Simulation summary

Compound, Symmetry, Theory, V/N [Å3/atom], experimental value
triclinic C8H8Cu3Na2O16, P-1, r2SCAN+U+rVV10, 11.1, "volume 11.77 Å³/atom (293 K, diffraction)"
monoclinic Sc3Ni2Zn4, C2/m, DFT (r2SCAN), 15.9, -